Simulation summary

BLYP+U gives manganese(II) selenide (MnSe) (Cmc21) a maximum local spin moment of 4.472 μB.

PBE predicts that nickel metaphosphate (NiP2O6) (P-31m) (remark: not the ground state) has a maximum local spin moment of 1.668 μB.

WC predicts that europium titanium oxide (EuTiO3) (Pm-3m) has a maximum local spin moment of 6.858 μB.

r2SCAN predicts that Rb4K2Mn2O5 (P42/mnm) has a maximum local spin moment of 4.220 μB.

PBEsol predicts that CsRbMnF6 (F-43m) has a maximum local spin moment of 2.697 μB.

PBE+rVV10L+U gives shandite-type Co3Sn2S2 (+0.5% isotropic strain within the (0001) plane) a maximum local spin moment of 1.172 μB. Measurements on unstrained Co3Sn2S2 (rhombohedral shandite, R-3m) find an ordered moment of 0.3 μB (for Co, earlier transport measurements as cited).

PBEsol gives GaFeO3 (R-3) (uniaxial strain ∥ [1-100]: -4.5%) a maximum local spin moment of 3.837 μB, an E(ε) − E(0) of 15.94 meV atom⁻¹ and a tension-positive uniaxial stress of -11.37 GPa. Measurements on unstrained GaFeO3 (Pc2_1n, Pna21) find an ordered moment of 3.9 μB (for Fe, Fe1 site).

PBEsol0 predicts that BaMnSb2 (I-4m2) (at 8 GPa) has a maximum local spin moment of 4.219 μB. In the lab, BaMnSb2 (I4/mmm) shows an ordered moment of 3.95 μB (for Mn, at 4 K, by neutron diffraction, on a single crystal).